Computed values

| Crystal | Symmetry | Case | Functional | Result | measured |
|---|---|---|---|---|---|
| palladium cobalt platinum germanide (PdCo2PtGe2) | Amm2, no. 38 | external pressure of 3 GPa | HSE06 | magnetic moment 0.0 Bohr magnetons per atom | - |
| cubic Laves phase ScNi2 | - | - | LDA | formation energy from the elements -0.6 eV/atom | formation enthalpy = -129 kJ/mol, or -0.446 eV per atom (give or take 0.024, by direct synthesis calorimetry) |
| platinum silicide (Pt7Si) | Fm-3m, no. 225 | - | RPA@r²SCAN | formation energy from the elements -0.2 eV/atom | - |
| ZnInGaSe3Te | P1 | +1.2% uniaxial strain along [100] | PBEsol+D3(BJ) | hole effective mass (harmonic mean over directions) 0.282 mₑ | - |
| SrZnO2 | P4/mmm | - | PBEsol | elastic constant C33 161.1 GPa; elastic constant C44 40.51 GPa; isotropic Poisson ratio (VRH) 0.273; v_L (polycrystal) 5.765 km s⁻¹; polycrystalline transverse sound velocity 3.223 km s⁻¹; Debye temperature Θ_D from the average sound velocity 447.3 K | - |
| palladium selenide (Pd3Se4) | Fd-3m, no. 227 | - | HSE12s | volume 21 Å^3/atom | - |
| Ba4Nb2O9 | P63/m | - | LDA | calculated electronic band gap 3.6 eV | - |
| Sn3Ge2Si7 | P3m1, no. 156 | - | PET-OMat-S (machine-learned potential) | elastic constant C44 37.34 GPa; isotropic Poisson ratio (VRH) 0.234; empirically estimated Vickers hardness 6.149 GPa; v_L (polycrystal) 5.462 km s⁻¹; polycrystalline transverse sound velocity 3.219 km s⁻¹; Debye temperature Θ_D from the average sound velocity 365.3 K | - |
| C6H10INO2 | P-1 | at 2 GPa | r²SCAN+D3(BJ) | maximum distance from N to its first-shell neighbors 1.022 Å; ΔV/V_0 -11.34 % | - |
| BeCdSeTe | P3m1, no. 156 | - | GW (G₀W₀@r²SCAN) | calculated electronic band gap 2.5 eV | - |
| MoAl4 | I4/m | - | r²SCAN+D3(BJ)-ATM+SOC | DOS near E_F (about ±0.2 eV) 0.469 states/eV per atom | - |
| LaH2I | R-3m, no. 166 | - | PET-OMAD-S+D3(BJ) (machine-learned potential) | volume 19 Å^3/atom | - |